Compound & Symmetry & System & Method & Result & experimental value \\
\hline
ordered Ge$_{2.5}$Si$_{0.5}$N$_{4}$ & I$\bar{4}$ & neutral O in an interstitial position, calculated in a cell of 28 atoms & MS2 & calculated widest gap near the Fermi level 2.122 eV; calculated gap between filled and empty levels 2.122 eV & - \\
beta-Si$_{3}$N$_{4}$ & - & - & PBE0@PBE & calculated widest gap near the Fermi level 6.497 eV; calculated gap between filled and empty levels 6.497 eV & Si3N4 (amorphous): band gap 5.0 eV (approximate value) \\
WMoS3Se & P3m1 & neutral S vacancy (site 2 of 3), 24-atom cell & HSE06@PBE & calculated widest gap near the Fermi level 0.643 eV; calculated gap between filled and empty levels 0.643 eV & - \\
Na2CO3 & C2/m & - & r2SCAN & calculated widest gap near the Fermi level 4.838 eV; calculated gap between filled and empty levels 4.838 eV & - \\
PbBr2 & - & Sb substituting for Pb in a sheet, 6.25% Sb & HSE06 & calculated widest gap near the Fermi level 2.693 eV; calculated gap between filled and empty levels 0.536 eV; net spin moment of the cell 1 μB; largest spin moment on one atom 0.298 μB & - \\
ordered Ge$_{1.5}$Si$_{1.5}$N$_{4}$ & Cc & In dopant on a Ge site (site 2 of 3), on 1 of 6 sublattice sites & HSE06 & calculated widest gap near the Fermi level 3.271 eV; calculated gap between filled and empty levels 0.000 eV; largest spin moment on one atom 0.219 μB & - \\
Al6 As5 Sb1 & P3m1 & neutral vacant Al site (site 4 of 6), calculated in a cell of 36 atoms & revPBE+D3(BJ) & calculated widest gap near the Fermi level 0.661 eV; calculated gap between filled and empty levels 0.000 eV & - \\
Mg1 O3 Zn2 & R3 & Cl dopant on an O site (site 3 of 4), 8.33% Cl substitution & mBJ & calculated widest gap near the Fermi level 2.852 eV; calculated gap between filled and empty levels 0.000 eV & Mg1 O3 Zn2 (alloy, P63mc): band gap 3.99 eV (film, optical transmission) \\